DFT results

Al2Ga2SiO8 in C2/m, #12
functional: HSE06@PBE
calculated VBM–CBM gap: 5.04 eV

cubic BZO in Pm-3m, #221
functional: BLYP
G_H: 87.41 GPa
modulus of elasticity (Hill average): 217.4 GPa
second-order elastic constant C11: 269.3 GPa
second-order elastic constant C12: 77.28 GPa
second-order elastic constant C44: 82.12 GPa
experimental value: shear modulus = 97.2 GPa (polycrystal, 96% dense, 298 K), Young's modulus = 243 GPa

LiAuO in Fddd, #70
functional: PBE
lowest zone-center optical phonon frequency (negative if imaginary): -162.3 cm-1

RuPtNi2Ge4 in Pm, #6, -1.2% biaxial strain in the (001) plane
functional: PBE
density of electronic states g(E) within roughly 0.2 eV on either side of the Fermi level: 0.313 states/eV per atom

Hg6SeS2Te3 in P31m, #157
functional: SevenNet-0 (machine-learned potential)
lowest zone-center optical phonon frequency (negative if imaginary): 10.77 cm-1

TiNbCo6 in P4/mmm, #123
functional: r2SCAN
atomic volume: 11.4 A^3/atom

Ti2NbCN2 in Amm2, #38
functional: PBEsol
atomic volume: 9.9 A^3/atom

B20 CoSi in P213
functional: PBE
G_H: 116.7 GPa
modulus of elasticity (Hill average): 297.4 GPa
second-order elastic constant C11: 367.7 GPa
second-order elastic constant C12: 145.6 GPa
second-order elastic constant C44: 120.6 GPa
Hill-averaged Poisson ratio: 0.274
experimental value: C11 = 345.3 GPa (single crystal, 300 K), C12 = 131.3 GPa (single crystal, 300 K), C44 = 115.9 GPa (single crystal, 300 K)

PtNi3Si4 in Pm, #6, on the lattice of PtNi3Ge4
functional: PBE
density of electronic states g(E) within roughly 0.2 eV on either side of the Fermi level: 0.345 states/eV per atom

L12 Ni3Fe in Pm-3m
functional: r2SCAN
atomic volume: 10.9 A^3/atom
experimental value: volume = 11.14 Å³/atom (diffraction)

YNbO4 in P-4m2
functional: PW91
direction-averaged hole mass m_h (harmonic mean): 1.395 m0

W4Mo3N7 in P-6m2, #187, P-6m2 order with 14% unlike pairs
functional: r2SCAN
mass density: 13.01 g/cm3
mean nearest-neighbour distance: 2.165 Å
cell length a: 2.864 Å
cell length c: 20.15 Å